According to DFT-PBEsol, monoclinic Ti$_{6}$C$_{3}$N$_{2}$ in C2/m has a heat of formation of -1.35 eV atom⁻¹.
According to hybrid DFT (HSE06), orthorhombic Sn$_{4}$AuAgMg$_{2}$Ba$_{4}$ in Imm2 has a mean atomic volume of 33.8 Å^3/atom.
At the hybrid DFT (HSE06) level, Y4As3Sb in Cmmm shows a heat of formation of -1.69 eV atom⁻¹.
At the DFT (r2SCAN) level, SiBr3 in R-3 (at 1 GPa) shows a calculated energy band gap of 4.49 eV.
According to BLYP, tetragonal ULi$_{2}$O$_{4}$ in I4/mmm (remark: doubtful: it includes the strain energy of another functional's geometry) has a heat of formation of -2.78 eV atom⁻¹. Experimentally, ULi2O4 (Pnma) has a formation enthalpy of -1967.4 kJ/mol (298.15 K, solution calorimetry).
At the DFT (r2SCAN) level, orthorhombic AuKNaAs in Ama2 shows a lowest zone-center optical phonon frequency (negative if imaginary) of 46.72 cm-1.
At the MACE-MPA-0 (machine-learned potential) level, tetragonal IrLaGe$_{2}$Si in I4mm shows a mean atomic volume of 19.5 Å^3/atom.
According to PET-OMat-S (machine-learned potential), YScCdAg in F-43m has an incompressibility of 65 GPa.
At the DFT (r2SCAN) level, orthorhombic MoZrTi$_{2}$C$_{4}$ in Pmmm shows an average DOS within approximately ±0.2 eV of the Fermi level of 0.366 states/eV per atom.
At the OFR2 level, tetragonal Ir$_{2}$TaMg in I4/mmm shows an average DOS within approximately ±0.2 eV of the Fermi level of 0.237 states/eV per atom and an average v$_{F}$ of 7.583 10⁵ m/s.
At the GFN1-xTB (tight binding) level, tetragonal ZnPb$_{4}$TeSe$_{4}$ in I4/m shows an elastic tensor component C$_{44}$ of 15.66 GPa, a VRH Poisson's ratio of 0.318, a polycrystalline longitudinal elastic wave velocity v$_{l}$ of 3.565 km s⁻¹, a S-wave velocity of the polycrystalline material of 1.841 km s⁻¹ and an elastic-constant Debye temperature T$_{D}$ of 205.8 K.
At the SCAN level, tetragonal CuNi$_{2}$Co in P4/mmm (on the lattice of CoPt2Cu) shows a total magnetic moment per atom of 0.81 μ_B/atom.
At the DFT (r2SCAN) level, Si5C2Ge3 in R3m (at 4 GPa) shows a calculated energy band gap of 0.00 eV.
At the evGW0@r2SCAN level, rhombohedral ScIn$_{3}$O$_{6}$ in R$\bar{3}$ shows a calculated minimum direct band gap of 3.702 eV.
At the DFT (r2SCAN) level, monoclinic CdCu$_{2}$GeSeSTe$_{2}$ in Cm (remark: doubtful: the gap is so narrow that the bands may be crossed or inverted) shows a calculated minimum direct band gap of 0.124 eV.
According to DFT-PBEsol, Mn2InAl in P4/mmm has a lowest zone-center optical phonon frequency (negative if imaginary) of 123.1 cm-1.
At the hybrid DFT (HSE06) level, monoclinic HgCd$_{3}$S$_{3}$Se in Pm shows a calculated energy band gap of 1.34 eV.
According to r2SCAN+D3(BJ), hexagonal ScLaO$_{3}$ in P$\bar{6}$m2 has a lowest zone-center optical phonon frequency (negative if imaginary) of 109.3 cm-1, a ⟨ε$_{∞}$⟩ of 3.679 and a n$_{avg}$ (long-wavelength limit, mean over directions) of 1.918. In the lab, ScLaO3 (Pnma) shows a refractive index of 2.11 (film, ellipsometry at 400 nm).
At the DFT (r2SCAN) level, MgScTiCSn in Pmmm (+1.5% uniaxial strain along [010]) shows a mean atomic volume of 17.0 Å^3/atom.
At the AM05 level, orthorhombic Al$_{4}$Ni$_{2}$IrPt in Pmm2 shows a mean atomic volume of 12.8 Å^3/atom.
At the DFT (LDA) level, tetragonal Ti$_{2}$LaGe$_{4}$ in I4/mmm shows a heat of formation of -0.57 eV atom⁻¹.
According to DFT (LDA), triclinic SnSi$_{3}$S$_{4}$Te$_{4}$ in P1 has a heat of formation of -0.31 eV atom⁻¹.
At the SOGGA level, Ga2Al2N3P in Cm shows a mean atomic volume of 12.9 Å^3/atom.
According to DFT-PBEsol, Al5P3As2 in R3m (+2.4% biaxial strain in the (0001) plane) has a mean atomic volume of 22.2 Å^3/atom.
According to RPA@r2SCAN, RbPF6 in C2/m (remark: doubtful: it includes the strain energy of another functional's geometry) has a heat of formation of -2.90 eV atom⁻¹.
According to PET-MAD-S 1.6 (machine-learned potential), trigonal Ag$_{2}$CaS$_{2}$ in P$\bar{3}$m1 (remark: without LO-TO splitting) has a highest phonon wavenumber at q = 0 (without LO–TO splitting) of 246 cm-1.
At the DFT-PBEsol level, trigonal Be$_{2}$LiNaAs$_{2}$ in P$\bar{3}$m1 shows an elastic-constant Debye temperature T$_{D}$ of 428.9 K.
According to DFT (r2SCAN), InBPAs in Pmm2 has an a of 3.627 Å, a cell length b of 3.705 Å, a cell length c of 5.669 Å, a mass per unit volume of 5.046 g/cm³ and a mean nearest-neighbor separation of 2.215 Å.
At the PET-OMat-S (machine-learned potential) level, trigonal InLiTe$_{2}$ in P$\bar{3}$m1 (-1.5% uniaxial strain along [11-20]) shows a mean atomic volume of 27.8 Å^3/atom.
At the DD-r2SCANH level, CaFe2O4-type In$_{2}$SrO$_{4}$ (+1.2% uniaxial strain along [001]) shows a calculated energy band gap of 4.49 eV. When unstrained In2SrO4 (orthorhombic, Pnma) is measured, the band gap is 3.8 eV (powder, UV-vis diffuse reflectance).
According to HISS, tetragonal BaSe$_{2}$S in P$\bar{4}$2$_{1}$m (-3% uniaxial strain along [100]) has a calculated energy band gap of 2.22 eV.
At the DFT (r2SCAN) level, monoclinic PbBaO$_{3}$ (on the lattice of SrPbO3) shows a low-frequency dielectric constant of 12.5.